First-principles data

rhenium tetraboride (ReB$_4$) (P6$_3$/mmc) was studied in r²SCAN+rVV10, where its effective isotropic shear modulus μ equals 243 GPa, its polycrystalline elastic modulus E equals 584 GPa, its aggregate Poisson's ratio equals 0.200, its C11 equals 606 GPa, its C12 equals 126 GPa and its C13 equals 121 GPa.

In the lab, LiSrAlF6 (P-31c) shows a Young's modulus of 109 GPa (trigonal, 300 K). Within DFT (LDA), lithium strontium aluminum fluoride (LiSrAlF$_6$) (P$\bar{3}$1c) is found to have an effective isotropic shear modulus μ of 33.2 GPa, a polycrystalline elastic modulus E of 86.5 GPa, an aggregate Poisson's ratio of 0.302, a C11 of 113 GPa, a C12 of 47.3 GPa and a C13 of 55.6 GPa.

Measurements on Co (P63/mmc) find a shear modulus of 77.3 GPa (ε, hcp), a Young's modulus of 211 GPa (modulus in tension), a Poisson's ratio of 0.32 (single crystal, Voigt-Reuss average of measured single-crystal constants), a C11 of 307.1 GPa (hexagonal, single crystal, adiabatic), a C12 of 166.2 GPa (hcp, single crystal, 73 K) and a C13 of 102.7 GPa. Within revPBE+D3, alpha-cobalt (P6$_3$/mmc) is found to have an effective isotropic shear modulus μ of 121 GPa, a polycrystalline elastic modulus E of 311 GPa, an aggregate Poisson's ratio of 0.281, a C11 of 406 GPa, a C12 of 187 GPa and a C13 of 119 GPa.

As measured, TiNiSn (F-43m) has a shear modulus of 67.5 GPa (half-Heusler, isotropic polycrystal, printed as c44, RUS), a Young's modulus of 171.6 GPa and a Poisson's ratio of 0.271 (half-Heusler, polycrystal, RUS). half-Heusler titanium nickel tin (F$\bar{4}$3m) was studied in vdW-DF2, where its effective isotropic shear modulus μ equals 53.7 GPa, its polycrystalline elastic modulus E equals 137 GPa, its aggregate Poisson's ratio equals 0.277, its C11 equals 174 GPa, its C12 equals 66.5 GPa and its C13 equals 66.5 GPa.

Within revPBE, BaFeSi4O10 (P4/ncc) is found to have an effective isotropic shear modulus μ of 25.9 GPa, a polycrystalline elastic modulus E of 69.7 GPa, an aggregate Poisson's ratio of 0.347, a C11 of 156 GPa, a C12 of 68.8 GPa and a C13 of 46.1 GPa.

In experiments on CuInSe2 (I-42d), the shear modulus is 21.81 GPa (polycrystal, 295 K, from pulse-echo speeds of sound), the Young's modulus is 58.94 GPa (polycrystal, 295 K, from pulse-echo speeds of sound) and the Poisson's ratio is 0.35 (polycrystal, 295 K, from pulse-echo speeds of sound). Within HSEsol, chalcopyrite copper indium diselenide (I$\bar{4}$2d) is found to have an effective isotropic shear modulus μ of 24.8 GPa, a polycrystalline elastic modulus E of 65.9 GPa, an aggregate Poisson's ratio of 0.330, a C11 of 83.6 GPa, a C12 of 54.3 GPa and a C13 of 55.1 GPa.

Experimentally, LaFe4Sb12 (Im-3) has a shear modulus of 57 GPa (skutterudite, 298 K, 99% dense), a Young's modulus of 141 GPa (ultrasound and nanoindentation) and a Poisson's ratio of 0.23 (skutterudite, 298 K, 99% dense). Within r²SCANh, LaFe4Sb12 (Im-3) (remark: perhaps far from converged in the k-mesh) is found to have an effective isotropic shear modulus μ of 54.4 GPa, a polycrystalline elastic modulus E of 127 GPa, an aggregate Poisson's ratio of 0.171, a C11 of 156 GPa, a C12 of 18.8 GPa and a C13 of 18.8 GPa.

As measured, SrO (Fm-3m) has a shear modulus of 59 GPa (rocksalt), a Young's modulus of 146.9 GPa (240 K, Hill average of single-crystal elastic constants), a Poisson's ratio of 0.21, a C11 of 160.1 GPa (rock salt, single crystal) and a C12 of 43.5 GPa (cubic, single crystal, 300 K). Within vdW-DF2, rock-salt SrO (Fm-3m) is found to have an effective isotropic shear modulus μ of 55.2 GPa, a polycrystalline elastic modulus E of 135 GPa, an aggregate Poisson's ratio of 0.227, a C11 of 159 GPa, a C12 of 44.6 GPa and a C13 of 44.6 GPa.